Simulation summary

AgMnO2 [C2/m], -1% biaxial strain in the (100) plane
functional: HSE06 hybrid DFT
remark: not the ground state; without LO-TO splitting
highest optical phonon frequency at Γ: 674 1/cm

Lu3ScSe3O4 [Amm2], on the lattice of Lu3ScS3O4
functional: DFT (PBEsol)
remark: without LO-TO splitting
highest optical phonon frequency at Γ: 574 1/cm

L12 Ni3Sn, +1.6% uniaxial strain along [001], other dimensions held
functional: r2SCAN meta-GGA
remark: without LO-TO splitting
highest optical phonon frequency at Γ: 253 1/cm

NbMoS3Se [P3m1]
functional: HSE06+D3(BJ)
remark: without LO-TO splitting
highest optical phonon frequency at Γ: 455 1/cm

15R-silicon carbide, -0.8% uniaxial strain along [11-20]
functional: DFT (PBEsol)
remark: without LO-TO splitting
highest optical phonon frequency at Γ: 927 1/cm
expt.: unstrained SiC (15R, R3m): highest zone-centre phonon = 965 cm⁻¹ (Raman)

NiAu4Cd [P4/mmm]
functional: HSE06 hybrid DFT
remark: without LO-TO splitting
highest optical phonon frequency at Γ: 200 1/cm

Zr4CN3 [Cmmm]
functional: r2SCAN meta-GGA
remark: without LO-TO splitting
highest optical phonon frequency at Γ: 604 1/cm

ZnTe [P6422], +1.2% biaxial strain in the (11-20) plane
functional: WC
remark: without LO-TO splitting
highest optical phonon frequency at Γ: 209 1/cm
expt.: unstrained ZnTe (zinc blende, F-43m): highest zone-centre phonon = 177 cm⁻¹ (single crystal, 300 K, off-resonance Raman)

Pt3Au2Cu [P-3m1], -1.5% uniaxial strain along [1-100], other dimensions held
functional: r2SCAN meta-GGA
remark: without LO-TO splitting
highest optical phonon frequency at Γ: 247 1/cm

Ti6AlSi [P-6m2]
functional: PET-OMat-S (machine-learned potential)
remark: without LO-TO splitting
highest optical phonon frequency at Γ: 355 1/cm

PbSnSeS [Pmm2], +3% biaxial strain in the (100) plane
functional: SevenNet-l3i5 (machine-learned potential)
remark: without LO-TO splitting
highest optical phonon frequency at Γ: 206 1/cm

RbCu3OSe [P3m1]
functional: DFT (PBEsol)
remark: without LO-TO splitting
highest optical phonon frequency at Γ: 556 1/cm

Nb4W5 [P-3m1]
functional: r2SCAN meta-GGA
remark: without LO-TO splitting
highest optical phonon frequency at Γ: 245 1/cm

SnMgSe2 [P6_3mc]
functional: r²SCAN+rVV10
remark: without LO-TO splitting
highest optical phonon frequency at Γ: 306 1/cm

LuInB2O6 [R-3]
functional: r2SCAN meta-GGA
remark: without LO-TO splitting
highest optical phonon frequency at Γ: 1241 1/cm

Ti8Mo2NiPd [I4/mmm]
functional: EAM (force field)
remark: without LO-TO splitting
highest optical phonon frequency at Γ: 289 1/cm

Pt2AuAl [P4/mmm], on the lattice of Pt2CuAl
functional: optPBE-vdW
remark: without LO-TO splitting
highest optical phonon frequency at Γ: 245 1/cm

tellurium (Te) [P3_121], +1% uniaxial strain along [0001]
functional: HSE06 hybrid DFT
remark: without LO-TO splitting
highest optical phonon frequency at Γ: 155 1/cm
expt.: unstrained Te (P3221): highest zone-centre phonon = 142 cm⁻¹ (Raman)

Ti3W2 [R-3m]
functional: EAM (force field)
remark: without LO-TO splitting
highest optical phonon frequency at Γ: 312 1/cm

zinc-blende beryllium selenide [F-43m], +3% biaxial strain in the (001) plane
functional: DFT (PBEsol)
remark: without LO-TO splitting
highest optical phonon frequency at Γ: 486 1/cm
expt.: BeSe (F-43m): highest zone-centre phonon = 501 cm⁻¹ (film, Raman scattering)

α-Bi2SeO5, +1.6% biaxial strain in the (100) plane
functional: PET-OMat-S+D3(BJ) (machine-learned potential)
remark: without LO-TO splitting
highest optical phonon frequency at Γ: 774 1/cm

BaBi2O4 [C2/m]
functional: PET-OMAD-S+D3(BJ) (machine-learned potential)
remark: without LO-TO splitting
highest optical phonon frequency at Γ: 632 1/cm

Cu2SbPS8 [C2]
functional: rVV10
remark: without LO-TO splitting
highest optical phonon frequency at Γ: 559 1/cm

NaScTe2 [P6_3/mmc]
functional: r2SCAN meta-GGA
remark: without LO-TO splitting
highest optical phonon frequency at Γ: 256 1/cm

tin(II) selenide (SnSe) [Fmm2]
functional: DFT-LDA
remark: doubtful; without LO-TO splitting
highest optical phonon frequency at Γ: 157 1/cm

BeHgCdSe3 [Imm2]
functional: DFT (PBEsol)
remark: without LO-TO splitting
highest optical phonon frequency at Γ: 466 1/cm

scandium monotelluride (ScTe) [P6_3/mmc], +0.8% biaxial strain in the (0001) plane
functional: PET-OMat-S (machine-learned potential)
remark: without LO-TO splitting
highest optical phonon frequency at Γ: 210 1/cm

HgCd5S2Te4 [P3m1]
functional: DFT (PBEsol)
remark: without LO-TO splitting
highest optical phonon frequency at Γ: 268 1/cm

MgRuGa [Pmmm], +0.8% biaxial strain in the (100) plane
functional: vdW-DF-C09
remark: without LO-TO splitting
highest optical phonon frequency at Γ: 329 1/cm

HgZn4Te5 [R3m], at 1.5 GPa
functional: Stillinger-Weber (force field)
remark: without LO-TO splitting
highest optical phonon frequency at Γ: 283 1/cm

NaScOsH6 [F-43m]
functional: PET-MAD-S 1.6 (machine-learned potential)
remark: without LO-TO splitting
highest optical phonon frequency at Γ: 2074 1/cm

Rb2GeF4Br2 [I4/mmm]
functional: r2SCAN meta-GGA
remark: without LO-TO splitting
highest optical phonon frequency at Γ: 582 1/cm